[PBEsol] (10-10) Al2S3 surface in R-3c, rhombohedral, film 7.0 angstroms in thickness: surface energy = 0.58 J/m2
[PBEsol] (1 1 0) zircon-type LuPO4 surface, film 4.8 angstroms in thickness: electron affinity = 3.19 eV
[r²SCAN] NaCl-type ThN, sulfur dopant on a nitrogen site, 1 out of 16: lattice constant a = 5.206 Å, mean distance from the doped site to its 6 nearest neighbours = 2.739 Å, change in volume per atom = 2.131 %
[PET-MAD-S 1.6 (machine-learned potential)] (11-20) NbP surface in P-6m2, hexagonal, film 6.7 angstroms in thickness: surface energy = 2.47 J/m2
[PBE] Ba2ZrSnO6 in Fm-3m: lattice constant a = 8.396 Å
[PBE] GaLaO3 in I4/mcm, tetragonal: computed band gap = 2.98 eV [experiment: GaLaO3 (Pnma): band gap = 4.4 eV]
[MACE-MPA-0 (machine-learned potential)] Hf2Ti3C2N3 in Cm, monoclinic: shear modulus (Hill average) = 176.1 GPa, Young's modulus (Hill average) = 432.8 GPa, Poisson's ratio (Hill average) = 0.229
[PBE] In4Ga2ScAlN8 in C2: electron effective mass = 0.15 m_e